PET-MAD-S 1.6 (machine-learned potential) predicts that ilmenite-type CuVO₃ (space group R3̄) has a volume of 9.9 Å³/atom.

Experimentally, C6H16ClN (P31c) has a volume of 8.60 Å³/atom (120 K, diffraction). CHGNet 0.3.0+D3(BJ) (machine-learned potential) predicts that C6H16ClN (space group P31c) has a volume of 7.9 Å³/atom.

HSE06 predicts that CaIn₂CdCl₆ (calcium indium cadmium chloride) (space group R3) has a volume of 29.4 Å³/atom.

Measurements on AgBiS2 (P-3m1) find a volume of 22.79 Å³/atom (diffraction). PBEsol+D3 predicts that AgBiS₂ (silver bismuth sulfide) (space group P4mm) has a volume of 21.6 Å³/atom.

PET-OMAD-S (machine-learned potential) gives BaMgTe₂ (barium magnesium telluride) (space group P4/mmm) a volume of 35.3 Å³/atom.

PET-OMat-S (machine-learned potential) gives intermetallic MnRu₂Ga (space group R3̄m) a volume of 13.4 Å³/atom.

PBEsol gives La4Ag2PbGa (space group R-3m) (+1.2% uniaxial strain along [11-20]) a volume of 27.5 Å³/atom.

HSE06 gives intermetallic Pd₂Pt₂Cu (space group Cmcm) a volume of 14.4 Å³/atom.

EAM (force field) gives intermetallic Cu₂Co₇Ni (space group P3m1) (at a pressure of 20 GPa) a volume of 10.2 Å³/atom.

r2SCAN gives SrMg2PbGe (space group I4mm) a volume of 26.4 Å³/atom.

HSE06 gives B2PSb (space group Pmc21) a volume of 14.4 Å³/atom.

r2SCAN predicts that MgGaSiN₃ (space group Cc) has a volume of 10.9 Å³/atom.